Calculated properties

cubic ordered NbFeSb<sub>0.75</sub>As<sub>0.25</sub> (P-43m) | DFT-PBEsol (remark: doubtful) | static relative permittivity: 42.7
3R-CaSi<sub>2</sub> (R-3m) | DFT (r2SCAN) | average volume per atom: 22.4 Å3/atom; vs measured: CaSi2 (P-3m1): volume = 22.25 Å³/atom (diffraction)
cubic Ta<sub>3</sub>Ag (Pm-3m) | WC | DOS near E<sub>F</sub> (about ±0.2 eV): 1.173 states/eV per atom | avg. Fermi velocity v<sub>F</sub>: 3.738 10⁵ m/s
B2 RhAl (Pm-3m), -1.5% [111] uniaxial strain, lateral dimensions fixed | DFT-PBEsol | average nearest-neighbor distance ⟨d<sub>NN</sub>⟩: 2.535 Å | min. Rh–1NN distance: 2.535 Å | largest Rh–ligand distance in the first coordination shell: 2.570 Å
cubic ordered Al<sub>0.75</sub>In<sub>0.25</sub>P (P-43m) | DFT (LDA) (remark: doubtful: it includes the strain energy of another functional's geometry) | ΔE<sub>mix</sub> vs. F-43m InP and F-43m AlP: 8.046 meV atom⁻¹
KLaO2 (R-3m) | DFT (LDA) | average volume per atom: 17.5 Å3/atom; vs measured: volume = 18.49 Å³/atom (diffraction)
β-brass (CuZn) (Pm-3m), (111) in-plane biaxial strain of +2% | DFT (r2SCAN) | DOS near E<sub>F</sub> (about ±0.2 eV): 0.239 states/eV per atom | avg. Fermi velocity v<sub>F</sub>: 13.75 10⁵ m/s | directionally averaged bare plasma frequency: 9.818 eV | free-carrier plasma energy in the ab plane: 9.793 eV | Drude plasma energy ħω_p along the c axis: 9.866 eV | product of resistivity and electron mean free path, averaged over directions: 7.186 10⁻¹⁶ Ω m²
cubic CsAu (Pm-3m) | TASK | m<sub>h</sub>* (harmonic average over directions): 0.248 m_e